First-principles data

formula	space group	system	theory	remark	result	lab value
TiN	No. 194	starting from the P63/mmc structure	DFT-LDA	-	electronic DOS in a window of about ±0.2 eV centered on the Fermi energy 0.500 states/eV per atom; average Fermi velocity 4.746 10⁵ m/s	-
half-Heusler TiCoAs	F-43m	-	DFT (PBEsol)	-	calculated lowest direct band-gap energy E_dir 2.065 eV	-
In2C3N6	R32	-	DFT (PBEsol)	-	V/N 14.4 A^3/atom	-
In4Co4BiSb3	No. 215	uniaxial strain ∥ [110]: -1%	r2SCAN meta-GGA	-	electronic DOS in a window of about ±0.4 eV centered on the Fermi energy 0.740 states/eV per atom; strain energy 0.591 meV/atom; uniaxial tensile stress (negative in compression) -0.984 GPa	-
Ga4N3As	No. 156	uniaxial strain ∥ [1-100]: +3%	r2SCAN meta-GGA	-	average transverse strain -0.740 %	-
InAl6P4Sb3	No. 8	-	HSE06 hybrid DFT	-	maximum phonon frequency at Γ (simulation cell) 433.7 cm⁻¹	-
InGa3Sb4	No. 156	-	r2SCAN meta-GGA	doubtful	κph ∥ c at 300 K 10.96 W/m-K	-
YScO2H2	P-4m2	-	r2SCAN meta-GGA	-	lowest zone-centre optic mode frequency (negative when imaginary) 120.9 cm⁻¹; average electronic part of the relative permittivity 4.912; static refractive index n(0) averaged over directions 2.216; optical anisotropy Δn (ne − no) -0.008	-
Cs2O8IBr	No. 119	-	SG4	-	V/N 22.0 A^3/atom	-
Be2CdZnTe4	No. 82	-	DFT (PBEsol)	-	lowest zone-centre optic mode frequency (negative when imaginary) 55.07 cm⁻¹; average electronic part of the relative permittivity 8.313; directionally averaged lattice thermal conductivity κL at 300 K 9.197 W/m-K; basal-plane (⊥ c) lattice thermal conductivity at T = 300 K 9.656 W/m-K; κph ∥ c at 300 K 8.279 W/m-K; average lattice thermal conductivity of the isotopically pure crystal at 300 K 9.558 W/m-K	-
In4GaSb5	Imm2	+1.2% biaxial strain in the (001) plane	DFT-LDA	-	strain energy 1.821 meV/atom; mean in-plane stress σ∥ (positive = tensile) 0.758 GPa	-
CsNa2TlCl4	No. 10	-	PET-OMat-S (machine-learned potential)	without LO-TO splitting	maximum zone-center phonon frequency (no LO-TO splitting) 162 cm⁻¹	-
TiNbRu4Al2	No. 123	-	PET-OMAD-S (machine-learned potential)	-	lowest zone-centre optic mode frequency (negative when imaginary) 154.4 cm⁻¹	-
BeCd3S4	No. 215	-	r2SCAN meta-GGA	-	enthalpy of formation -0.88 eV atom⁻¹	-
In4NAs3	Pmm2	-	DFT-LDA	-	electronic DOS in a window of about ±0.2 eV centered on the Fermi energy 0.052 states/eV per atom	-
SiCl4	No. 121	-	PET-MAD-S 1.6+D3(BJ) (machine-learned potential)	-	V/N 28.7 A^3/atom	-
WMoSn	No. 139	(001) plane strained biaxially by +1%	CHGNet 0.3.0 (machine-learned potential)	-	lowest zone-centre optic mode frequency (negative when imaginary) 35.48 cm⁻¹	-
CaBi2HfO6	R3	-1.2% biaxial strain in the (0001) plane	r2SCAN meta-GGA	-	V/N 14.8 A^3/atom	-
Ba3SrSSe3	No. 47	-	DFT (PBEsol)	-	V/N 32.9 A^3/atom	-
VFeIrPt	Pmmm	-	MACE-MPA-0 (machine-learned potential)	-	V/N 13.7 A^3/atom	-
Cs5HBr2F2	C2/m	-	DFT (PBEsol)	-	V/N 34.5 A^3/atom	-
Li5PTe	No. 123	-	HSE06 hybrid DFT	doubtful	harmonic mean of the directional hole effective masses 0.492 m₀	-
Sr3SSe2	No. 71	-	TASK	doubtful	average electron effective mass 0.41 m₀	-
B5P4Sb	Imm2	-	DFT (PBEsol)	-	V/N 12.6 A^3/atom	-
HfGe	No. 62	-	r2SCAN meta-GGA	without LO-TO splitting	maximum zone-center phonon frequency (no LO-TO splitting) 242 cm⁻¹	-
Sr2Sn4TeS5	No. 5	-	revTPSS	-	harmonic mean of the directional hole effective masses 0.217 m₀	-
CaPtSiGe2	I4mm	-1.2% biaxial strain in the (110) plane	r2SCAN meta-GGA	-	lattice strain perpendicular to the (110) planes 1.471 %	-
LaBi2As	No. 12	-	r2SCAN meta-GGA	-	electronic DOS in a window of about ±0.4 eV centered on the Fermi energy 0.567 states/eV per atom; maximum phonon frequency at Γ (simulation cell) 108.5 cm⁻¹	-
KNbO3	No. 38	-	DFT-LDA	-	V/N 12.5 A^3/atom	volume 12.94 Å³/atom (diffraction)
InGaB2N4	No. 121	-	PET-OMAD-S (machine-learned potential)	-	elastic stiffness constant C44 140.9 GPa; Poisson's ratio (Voigt–Reuss–Hill average) 0.259; theoretical Vickers hardness (Hv, empirical model) 20.05 GPa; isotropic aggregate VP 8.285 km/s; vt (polycrystal) 4.722 km/s; elastic-constant Debye temperature TD 747.3 K	-
AlInGaBAs4	No. 6	-	DD-r2SCANH	-	calculated lowest direct band-gap energy E_dir 1.034 eV	-
Sc2IrCu	No. 225	(110) plane strained biaxially by +0.8%	HSE06 hybrid DFT	-	calculated VBM–CBM gap 0.00 eV	-